When BaGe<sub>2</sub>P<sub>2</sub> (P4<sub>2</sub>mc) is calculated with r2SCAN+rVV10, the total magnetic moment per atom is 0.00 μB per atom. We ran DFT (PBEsol) on the (111) surface of LiDy2Rh (Fm-3m) and found that its work function Φ is 2.75 eV. We ran the Boltzmann equation for a metal (on r2SCAN's electron-phonon coupling, with PBEsol's spin-orbit correction) on ScZrSb2 (P4/mmm) (spin-orbit: if heavy) and found that its intrinsic (phonon-limited) resistivity ρ at 300 K is 33.71 μΩ-cm, its r2SCAN electron-phonon resistivity at 300 K in the lowest-resistivity direction, including any SOC correction is 27.17 μΩ-cm, its r2SCAN electrical resistivity anisotropy ratio (max/min, including any SOC correction) is 1.41, its electronic mean free path ℓ at T = 300 K from r²SCAN, with any spin–orbit coupling correction included is 5.4 nm, its Drude relaxation time at 300 K (r2SCAN, with any spin-orbit correction) is 8.4 fs and its line resistivity at 8 nm linewidth and 300 K (square cross-section, r2SCAN with any spin-orbit coupling correction) is 36.1 μΩ-cm. When TiNbS3 (R-3) is calculated with r2SCAN meta-GGA, the theoretical density is 4.28 g cm⁻³, the E<sub>compound</sub> − E<sub>competing</sub> phases is 138 meV atom⁻¹, the E<sub>coh</sub> per atom is 5.38 eV atom⁻¹ and the density of states at the Fermi level is 0.56 per eV per atom. We ran linear response in r2SCAN on Tc<sub>7</sub>N (R-3) (spin-orbit: if heavy) and found that its total EPC strength is 0.99. When Ba<sub>2</sub>CaAgHf<sub>3</sub>TaO<sub>12</sub> (P1) is calculated with r2SCAN meta-GGA, the calculated minimum direct band gap is 3.40 eV. We ran r2SCAN meta-GGA on FeZnGaGe (P4<sub>2</sub>nm) and found that its formation enthalpy is 0.03 eV atom⁻¹. When KLi<sub>2</sub>Ba<sub>4</sub>Fe<sub>2</sub>H<sub>15</sub> (P-3m1) (temperature: 300) is calculated with r2SCAN meta-GGA, the r2SCAN-BTE phonon thermal conductivity at 300 K, maximised over all directions is 4.89 W m-1 K-1, the κ<sub>L</sub> (avg., isotopically pure, 300 K, r2SCAN-BTE) is 4.27 W m-1 K-1, the fractional four-phonon contribution to the inverse lifetime of heat-carrying phonons at 300 K from Boltzmann transport theory at the r2SCAN level is 5.5 %, the Λ at κ<sub>cum</sub>/κ<sub>L</sub> = 0.5 (r2SCAN phonon BTE, 300 K) is 41.2 nm, the κ<sub>L</sub> along a at 300 K (BTE, r2SCAN) is 4.89 W m-1 K-1 and the κ<sub>ph</sub>(300 K) parallel to b from the Peierls–Boltzmann equation at the r²SCAN level is 4.89 W m-1 K-1. We ran r2SCAN+rVV10 on RaCu<sub>2</sub>SnTe<sub>4</sub> (P3<sub>1</sub>21) and found that its V/N is 32.6 A^3/atom. We ran r2SCAN meta-GGA on the (010) surface of MgSiN2 (Pmc21) and found that its ionization potential (IP) is 4.46 eV. We ran r2SCAN+rVV10 with independent particles and HSE06's gap, at 589 nm on Mg<sub>2</sub>Zn<sub>5</sub>Al<sub>2</sub>O<sub>14</sub>H<sub>14</sub>Br<sub>4</sub>Cl<sub>2</sub>F<sub>4</sub> (P1) and found that its birefringence at 589 nm (if below the direct band gap) is 0.589. When Cs<sub>4</sub>Ge<sub>3</sub>Si (P-43n) (temperature: 300) is calculated with r2SCAN meta-GGA, the c-axis phonon thermal conductivity κ<sub>ph</sub> at T = 300 K (Boltzmann transport equation, r²SCAN meta-GGA) is 0.34 W m-1 K-1. When Pt<sub>2</sub>TiO<sub>6</sub> (P4<sub>2</sub>/mnm) (temperature: 300) is calculated with HSE06 hybrid DFT, the phonon thermal conductivity along c at 300 K from Boltzmann transport calculations with the HSE06 hybrid functional is 40.56 W m-1 K-1. We ran r2SCAN meta-GGA on anatase HfO<sub>2</sub> (I4<sub>1</sub>/amd) and found that its theoretical density is 8.32 g cm⁻³ and its E<sub>coh</sub> per atom is 7.78 eV atom⁻¹. In experiments on HfO2 (monoclinic, P21/c), the cohesive energy is 7.81 eV per atom (atomization enthalpy at 298 K, thermochemical cycle). In experiments on HfO2 (phase not stated), the density is 10.108 g/cm³ (X-ray diffraction). When the (110) surface of Ca3YO4 (Cmmm) is calculated with r2SCAN meta-GGA, the work function Φ is 3.43 eV. When Ge<sub>9</sub>O<sub>3</sub>N<sub>10</sub> (P6<sub>3</sub>) is calculated with r2SCAN meta-GGA, the total magnetic moment per atom is 0.00 μB per atom. When AgBe3AlO5 (R3m) is calculated with HSE06 hybrid DFT, the calculated minimum direct band gap is 4.20 eV. We ran r2SCAN meta-GGA on Na8Li(CN2)3(N3)3 (R3m) and found that its formation enthalpy is -0.37 eV atom⁻¹. We ran r2SCAN meta-GGA on Mn2CoSn (Imm2) and found that its total magnetic moment per atom is 0.00 μB per atom. Experiment gives Mn2CoSn (F-43m) a saturation moment per atom of 0.745 μB (polycrystal, 5 K, SQUID). When Gd3GaO6 (Cmc21) is calculated with r2SCAN, quasi-harmonic to first order, the direction-averaged linear expansion coefficient α<sub>L</sub>(300 K) computed with the r2SCAN functional is 8.6 ×10⁻⁶ K⁻¹, the average linear thermal expansion coefficient from 300 to 1000 K calculated with r2SCAN is 9.7 ×10⁻⁶ K⁻¹, the r2SCAN Grüneisen parameter γ at 300 K is 1.51 and the isochoric temperature derivative of pressure at 300 K from r2SCAN is 3.63 MPa/K. Experiment gives it a linear thermal expansion coefficient of 9.76 10⁻⁶/K (polycrystal, 298 to 1273 K, high-temperature X-ray diffraction). We ran r2SCAN meta-GGA on Hf<sub>3</sub>Cu<sub>4</sub>Si<sub>2</sub> (P-62m) and found that its formation enthalpy is -0.53 eV atom⁻¹. We ran r2SCAN+rVV10 on 4H-AlN and found that its G is 132 GPa and its E is 329 GPa. Experimentally, AlN (hexagonal, P63mc) has a Young's modulus of 330 GPa. Experimentally, AlN (wurtzite, P63mc) has a shear modulus of 154 GPa (single crystal, indentation). When V<sub>5</sub>B<sub>6</sub> (Cmmm) is calculated with r2SCAN meta-GGA, the incompressibility is 291 GPa. We ran Boltzmann equation in the hybrid HSE06 on LiVO<sub>2</sub> (C2/m) (temperature: 300) (remark: without scattering by spins) and found that its average lattice thermal conductivity at 300 K from the Boltzmann transport equation (HSE06) is 9.62 W m-1 K-1, its lowest directional lattice thermal conductivity at 300 K from the Boltzmann transport equation with HSE06 is 5.13 W m-1 K-1 and its ratio of largest to smallest principal lattice thermal conductivity at 300 K from the phonon Boltzmann equation at the HSE06 level is 2.39. When KCdAs (Pbca) is calculated with r2SCAN meta-GGA, the G is 13 GPa and the E is 32 GPa. When ZrNb<sub>2</sub>C<sub>3</sub> (P6<sub>3</sub>/mmc) is calculated with r2SCAN meta-GGA, the V/N is 12.0 A^3/atom. We ran r2SCAN meta-GGA on Sc<sub>7</sub>Ni<sub>2</sub>Ga (Pmmn) and found that its V/N is 19.9 A^3/atom. We ran r2SCAN meta-GGA on RhSn<sub>3</sub> (Cmce) and found that its V/N is 21.9 A^3/atom. We ran PBEsol+U on Rb<sub>2</sub>MnZr<sub>3</sub>O<sub>2</sub>F<sub>12</sub> (Imm2) and found that its high-frequency dielectric constant is 2.81, its min. optical phonon freq. is 23 1/cm, its maximum zone-center phonon frequency with LO-TO splitting is 777 1/cm, its largest principal Born effective charge of Zr is 7.92 e and its largest principal refractive index is 1.83. When MgTiSb2O8 (Cmmm) is calculated with r2SCAN, harmonic, the frequency of the lowest-lying optic mode at the Brillouin-zone centre (r²SCAN, imaginary taken as negative) is 139 1/cm, the r2SCAN wavenumber of the highest optical mode at Γ excluding the non-analytical term is 802 1/cm, the min. cell-doubling phonon freq. (r2SCAN, imaginary as negative) is 94 1/cm, the largest-magnitude imaginary frequency in the r2SCAN phonon spectrum (shown as negative, 0 if none) is 0 1/cm, the ω<sub>max</sub> (r2SCAN) is 846 1/cm and the average phonon frequency (r2SCAN) is 409 1/cm. We ran r2SCAN+rVV10 on Sc<sub>3</sub>Zr<sub>2</sub>N<sub>5</sub> (I4/mmm) and found that its formation enthalpy is -2.21 eV atom⁻¹. When ZnBeS<sub>2</sub> (Cm) (bands: hse06, direction: fastest, kelvin: 300, field: 100, length: 50) is calculated with ensemble Monte Carlo (on r2SCAN's valleys corrected by HSE06), the maximum of the electron velocity–field curve is 1.56 10⁷ cm/s, the E-field to attain 90% of max. electron velocity is 170 kV/cm, the percentage fall in electron velocity from its maximum on doubling the field is 17 %, the electron drift velocity v<sub>d</sub> at E = 100 kV/cm is 1.13 10⁷ cm/s, the average carrier energy for electrons under a 100 kV/cm applied field is 0.068 eV and the transient electron drift velocity averaged over the initial 50 nm at 100 kV/cm is 1.07 10⁷ cm/s.